Computed values

Task: estimate the PET-OMat-S (machine-learned potential) result for N5 Ta4 W1 (P$\bar{6}$m2).
Answer: volume 10.9 Å³ per atom

Task: estimate the DFT (r2SCAN) result for sodium (P6$_{3}$/mmc).
Answer: volume 37.9 Å³ per atom
When Na (P63/mmc) is measured, the volume is 37.81 Å³/atom (5 K, diffraction).

Q: What does DFT-PBEsol give for NiCoPt2 (Cmmm) (-1% biaxial strain in the (010) plane)?
A: The volume is 12.8 Å³ per atom.

Q: What does DFT (LDA) give for C1 Ge3 Nb2 Si2 (Cmm2)?
A: The volume is 16.1 Å³ per atom.

Task: estimate the DFT-PBEsol result for ordered Hf$_{0.5}$Zr$_{0.25}$Ti$_{0.25}$O$_{2}$ (I$\bar{4}$2m).
Answer: volume 10.7 Å³ per atom

Task: estimate the PBEsol+D3(BJ) result for ordered Ga$_{0.25}$Al$_{0.75}$N (P$\bar{4}$m2) (under biaxial strain of -3.6% in the (110) plane).
Answer: volume 10.3 Å³ per atom

Task: estimate the DFT-PBEsol result for ordered In$_{0.5}$GaAl$_{0.5}$S$_{3}$ (R3).
Answer: volume 18.7 Å³ per atom

Task: estimate the DFT-PBE result for B1 Hf1 Pt6 Zr1 (P4mm).
Answer: volume 15.8 Å³ per atom

Task: estimate the DFT (r2SCAN) result for hexagonal close-packed technetium.
Answer: volume 14.2 Å³ per atom
As measured, Tc (P63/mmc) has a volume of 14.30 Å³/atom (diffraction).

Q: What does PET-OMat-S+D3(BJ) (machine-learned potential) give for corundum-type In2O3 (R-3c) (+1% biaxial strain in the (11-20) plane)?
A: The volume is 13.2 Å³ per atom.
Experiment gives unstrained In2O3 (R-3c) a volume of 12.61 Å³/atom (diffraction).

Task: estimate the rev-vdW-DF2 result for Ga1 Nb1 Se2 Te2 (P$\bar{6}$m2).
Answer: volume 23.9 Å³ per atom

Q: What does DFT-PBEsol give for Zn2AgBiO4 (Pmc21)?
A: The volume is 13.5 Å³ per atom.

Task: estimate the PBE+D3 result for Cu2 S1 Se3 Sn1 Zn1 (Cm).
Answer: volume 22.4 Å³ per atom

Task: estimate the DFT (r2SCAN) result for anti-CdCl2-type caesium oxide (P = 6 GPa).
Answer: volume 27.0 Å³ per atom
As measured, Cs2O (R-3m) at ambient pressure has a volume of 33.10 Å³/atom (diffraction).

Q: What does r2SCAN+D3(BJ) give for ScTaSb2Cl2 (P2/m)?
A: The volume is 24.0 Å³ per atom.

Q: What does MACE-MPA-0 (machine-learned potential) give for ordered Sn$_{0.5}$Ge$_{0.5}$OS (Cmmm)?
A: The volume is 16.3 Å³ per atom.

Q: What does MEAM (force field) give for Co3 Fe4 Ni1 (Im$\bar{3}$m) (-2% strain applied along the [111] axis)?
A: The volume is 11.5 Å³ per atom.

Q: What does DFT-PBEsol give for ordered Sn$_{0.25}$Si$_{0.25}$Ge$_{0.5}$ (P3m1) (P3m1 configuration, 100% heteroatomic pairs)?
A: The volume is 24.7 Å³ per atom.

Task: estimate the AM05 result for zinc blende Si$_{0.5}$Ge$_{0.5}$.
Answer: volume 21.3 Å³ per atom

Q: What does DFT-PBEsol give for Cd5 Hg1 Te6 (P$\bar{3}$m1)?
A: The volume is 27.1 Å³ per atom.

Q: What does DFT-PBE give for Cs2AgBiCl6 double perovskite (Fm-3m)?
A: The volume is 32.8 Å³ per atom.
Experiment gives Cs2AgBiCl6 (Fm-3m) a volume of 31.43 Å³/atom (293 K, diffraction).

Q: What does PET-MAD-S 1.6+D3(BJ) (machine-learned potential) give for Sn5MgO6 (P4mm)?
A: The volume is 17.7 Å³ per atom.

Task: estimate the DFT-PBEsol result for TiZrSi4 (F222).
Answer: volume 15.1 Å³ per atom

Task: estimate the PET-OMat-S (machine-learned potential) result for ordered Ge$_{1.5}$Si$_{1.5}$N$_{4}$ (P$\bar{6}$) (under biaxial strain of -1% in the (0001) plane).
Answer: volume 11.4 Å³ per atom

Q: What does SevenNet-l3i5 (machine-learned potential) give for WO3 (P4/nmm) (-3% biaxial strain in the (110) plane)?
A: The volume is 13.7 Å³ per atom.
Experiment gives unstrained WO3 (P4/nmm) a volume of 13.83 Å³/atom (diffraction).

Task: estimate the MACE-MPA-0 (machine-learned potential) result for cubic trivanadium silicide (under biaxial strain of -1% in the (001) plane).
Answer: volume 12.5 Å³ per atom
Experimentally, unstrained V3Si (Pm-3n) has a volume of 13.15 Å³/atom (diffraction).

Task: estimate the rev-vdW-DF2 result for Se4 W1 Zr1 (Pmn2$_{1}$).
Answer: volume 22.5 Å³ per atom

Task: estimate the DFT-PBEsol result for D022 vanadium trialuminide (I4/mmm).
Answer: volume 14.5 Å³ per atom

Q: What does DFT-PBE give for C1 Cr1 N1 Ta1 (Pmm2) (P = 4 GPa) (remark: doubtful)?
A: The volume is 9.6 Å³ per atom.

Task: estimate the DFT-PBEsol result for ordered Ta$_{0.5}$Nb$_{0.5}$N (Imm2).
Answer: volume 10.6 Å³ per atom

Task: estimate the DFT (LDA) result for NaZn2Ge2 (I4/mmm).
Answer: volume 17.9 Å³ per atom

Task: estimate the DFT (r2SCAN) result for In2 N7 Sc5 (C2/m).
Answer: volume 11.8 Å³ per atom